DFT results

Ti2Mo2C3 [I4/mmm] by DFT-r2SCAN -> D_calc 6.679 g/cm³, average nearest-neighbor distance 2.092 Å, lattice parameter along the a axis 4.305 Å, c-axis lattice parameter 8.684 Å, average Mo-site bond length (5 nearest neighbors) 2.128 Å
Ga₃In₂N₃Sb₂ [R3m] by DFT-r2SCAN -> D_calc 6.434 g/cm³, average nearest-neighbor distance 2.264 Å, lattice parameter along the a axis 3.259 Å, c-axis lattice parameter 60.98 Å, average N-site bond length (4 nearest neighbors) 2.020 Å
CN₂Nb₃Ru [Immm] by DFT-r2SCAN -> D_calc 8.484 g/cm³, average nearest-neighbor distance 2.126 Å, lattice parameter along the a axis 4.358 Å, length of lattice vector b 4.368 Å, c-axis lattice parameter 8.632 Å, average Ru-site bond length (4 nearest neighbors) 2.172 Å
AsGa₃In₃Sb₅ [P3m1] by DFT-r2SCAN -> D_calc 5.537 g/cm³, average nearest-neighbor distance 2.681 Å, lattice parameter along the a axis 4.435 Å, c-axis lattice parameter 21.78 Å, average Sb-site bond length (4 nearest neighbors) 2.728 Å
Be₅CdS₄Te₂ [P3m1] by DFT-r2SCAN -> D_calc 3.974 g/cm³, average nearest-neighbor distance 2.215 Å, lattice parameter along the a axis 3.740 Å, c-axis lattice parameter 18.66 Å, average Be-site bond length (4 nearest neighbors) 2.278 Å
Al₄CS₄ [Cmc2₁] by DFT-HSE06 -> D_calc 2.316 g/cm³, average nearest-neighbor distance 2.100 Å, lattice parameter along the a axis 6.790 Å, length of lattice vector b 10.09 Å, c-axis lattice parameter 10.39 Å, average bond length from S to its 3 closest atoms 2.296 Å
AuIn₂Pd₂ [P3m1] by DFT-r2SCAN -> D_calc 11.01 g/cm³, average nearest-neighbor distance 2.686 Å, lattice parameter along the a axis 4.494 Å, c-axis lattice parameter 5.513 Å, average Pd-site bond length (11 nearest neighbors) 2.850 Å
ordered Mg₀.₇₅Cd₀.₂₅O [Imm2] by DFT-r2SCAN -> D_calc 4.252 g/cm³, average nearest-neighbor distance 2.044 Å, lattice parameter along the a axis 3.562 Å, length of lattice vector b 8.711 Å, c-axis lattice parameter 6.276 Å, average Cd-site bond length (5 nearest neighbors) 2.214 Å
antiperovskite Mn₃NPt by DFT-r2SCAN (remark: not the ground state) -> D_calc 9.873 g/cm³, average nearest-neighbor distance 2.153 Å, lattice parameter along the a axis 3.977 Å, average Pt-site bond length (12 nearest neighbors) 2.812 Å [observed: a = 3.972 Å (295 K)]
AsCa₂Cd₂ClS₂ [Imm2] by DFT-r2SCAN -> D_calc 4.128 g/cm³, average nearest-neighbor distance 2.657 Å, lattice parameter along the a axis 5.301 Å, length of lattice vector b 5.846 Å, c-axis lattice parameter 12.45 Å, average Cd-site bond length (6 nearest neighbors) 2.979 Å
O₂Sc₄SeSn [P6̄m2] by DFT-r2SCAN -> D_calc 5.308 g/cm³, average nearest-neighbor distance 2.414 Å, lattice parameter along the a axis 3.373 Å, c-axis lattice parameter 13.01 Å, average O-site bond length (6 nearest neighbors) 2.266 Å
hcp silver [P6₃/mmc] by DFT-r2SCAN -> D_calc 10.36 g/cm³, average nearest-neighbor distance 2.886 Å, smallest first-neighbour distance of silver 2.886 Å, longest Ag bond length in the first coordination shell 2.920 Å [observed: Ag (Fm-3m): density 10.5 g/cm³ (pure)]
cubic cesium potassium antimonide, -1% (001) biaxial strain by DFT-r2SCAN -> D_calc 3.459 g/cm³, average nearest-neighbor distance 3.730 Å, smallest first-neighbour distance of potassium 3.730 Å, longest K bond length in the first coordination shell 3.730 Å, strain along the (001) plane normal 0.861 %
As₄Ga₅N [I4̄m2] by DFT-r2SCAN -> D_calc 5.493 g/cm³, average nearest-neighbor distance 2.330 Å, lattice parameter along the a axis 3.859 Å, c-axis lattice parameter 26.88 Å, average N-site bond length (4 nearest neighbors) 2.134 Å
AuLa₂ [Fm3̄m] by DFT-r2SCAN -> D_calc 7.872 g/cm³, average nearest-neighbor distance 3.192 Å, lattice parameter along the a axis 7.372 Å, average La-site bond length (4 nearest neighbors) 3.192 Å
CuAlSe2 [P42/m] by r2SCAN+D3(BJ) -> D_calc 4.151 g/cm³, average nearest-neighbor distance 2.300 Å, lattice parameter along the a axis 5.716 Å, c-axis lattice parameter 6.085 Å, minimum nearest-neighbour distance for Cu 2.260 Å [observed: CuAlSe2 (chalcopyrite, I-42d): density 4.7 g/cm³]
KO₈ [F222] by DFT-PBEsol -> D_calc 2.025 g/cm³, average nearest-neighbor distance 1.396 Å, length of lattice vector b 7.189 Å, c-axis lattice parameter 10.68 Å, average K-site bond length (8 nearest neighbors) 2.754 Å
LaPd₂ [Fd3̄m] by DFT-r2SCAN -> D_calc 9.727 g/cm³, average nearest-neighbor distance 2.928 Å, lattice parameter along the a axis 7.832 Å, average Pd-site bond length (6 nearest neighbors) 2.769 Å
Be₄KLi₂NaP₂Sb₂ [Cm] by DFT-PBEsol -> D_calc 3.172 g/cm³, average nearest-neighbor distance 2.432 Å, lattice parameter along the a axis 17.51 Å, length of lattice vector b 3.871 Å, c-axis lattice parameter 6.782 Å, lattice angle β of the conventional cell 108.1 deg
FLa₂O₄Tl [C2/m] by DFT-PBEsol -> D_calc 8.081 g/cm³, average nearest-neighbor distance 2.350 Å, lattice parameter along the a axis 10.64 Å, length of lattice vector b 3.514 Å, c-axis lattice parameter 6.747 Å, lattice angle β of the conventional cell 112.9 deg
AsAuCu₂Se₄ [I4̄2m] by DFT-r2SCAN -> D_calc 6.561 g/cm³, average nearest-neighbor distance 2.424 Å, lattice parameter along the a axis 5.744 Å, c-axis lattice parameter 10.96 Å, average bond length from Cu to its 4 closest atoms 2.394 Å, average bond length from Au to its 4 closest atoms 2.586 Å
Sn₃Tl₇ [C2/m] by DFT-PBEsol -> D_calc 10.60 g/cm³, average nearest-neighbor distance 3.299 Å, lattice parameter along the a axis 16.89 Å, length of lattice vector b 4.868 Å, c-axis lattice parameter 6.857 Å, lattice angle β of the conventional cell 96.93 deg
C₃GePb [R3̄m] by r2SCAN+rVV10 -> D_calc 7.892 g/cm³, average nearest-neighbor distance 1.801 Å, lattice parameter along the a axis 3.341 Å, c-axis lattice parameter 41.24 Å, average Pb-site bond length (3 nearest neighbors) 2.173 Å
Ga₅In₂P₆Sb [R3m] by DFT-r2SCAN -> D_calc 4.578 g/cm³, average nearest-neighbor distance 2.397 Å, lattice parameter along the a axis 4.014 Å, c-axis lattice parameter 69.08 Å, average P-site bond length (4 nearest neighbors) 2.439 Å
LuO₄Sb [P2/c] by DFT-PBEsol -> D_calc 8.103 g/cm³, average nearest-neighbor distance 2.006 Å, lattice parameter along the a axis 5.037 Å, length of lattice vector b 5.590 Å, c-axis lattice parameter 5.276 Å, lattice angle β of the conventional cell 95.56 deg
HfZrMoCo [P4mm] by DFT-r2SCAN -> D_calc 10.20 g/cm³, average nearest-neighbor distance 2.807 Å, lattice parameter along the a axis 3.259 Å, c-axis lattice parameter 6.508 Å, average Co-site bond length (8 nearest neighbors) 2.801 Å
FNa₂RbTe [P4/mmm] by DFT-HSE06 -> D_calc 3.523 g/cm³, average nearest-neighbor distance 2.731 Å, lattice parameter along the a axis 4.999 Å, c-axis lattice parameter 5.244 Å, average Na-site bond length (2 nearest neighbors) 2.500 Å
B₄MnZr₂ [Immm] by DFT-r2SCAN -> D_calc 5.906 g/cm³, average nearest-neighbor distance 2.050 Å, lattice parameter along the a axis 3.156 Å, length of lattice vector b 3.468 Å, c-axis lattice parameter 14.42 Å, average bond length from Zr to its 6 closest atoms 2.478 Å
NbTi₂ [Fd3̄m] by DFT-r2SCAN -> D_calc 5.922 g/cm³, average nearest-neighbor distance 2.807 Å, lattice parameter along the a axis 7.508 Å, average Ti-site bond length (6 nearest neighbors) 2.654 Å
NbGa3 [I4/mmm] by DFT-r2SCAN -> D_calc 8.003 g/cm³, average nearest-neighbor distance 2.681 Å, average bond length from Ga to its 12 closest atoms 2.820 Å
CHfNZr [P6̄m2] by DFT-r2SCAN -> D_calc 9.952 g/cm³, average nearest-neighbor distance 2.281 Å, lattice parameter along the a axis 3.213 Å, c-axis lattice parameter 11.04 Å, average Zr-site bond length (6 nearest neighbors) 2.318 Å
C₂NiSc [Amm2] by DFT-r2SCAN -> D_calc 4.984 g/cm³, average nearest-neighbor distance 1.776 Å, lattice parameter along the a axis 3.289 Å, length of lattice vector b 4.436 Å, c-axis lattice parameter 5.831 Å, average Sc-site bond length (14 nearest neighbors) 2.647 Å